Experimentally, unstrained Fe2AlB2 (orthorhombic Fe2AlB2 type, Cmmm) has an ordered moment of 1 μB (powder, for Fe, magnetometry). Calculations on Fe2AlB2 in Cmmm (+1.6% biaxial strain in the (001) plane) with r²SCAN yield a mean density of states in a window of roughly ±0.2 eV centred on E_F of 0.191 states/eV per atom, a spin polarisation near the Fermi level of 24.21 % and a largest on-site spin moment of 1.566 μB.
With HSE06, we obtain for cadmium zirconium fluoride (CdZrF6) in P-31c, trigonal (-1.5% (0001) biaxial strain, out-of-plane dimension fixed) a calculated min. direct gap of 8.134 eV.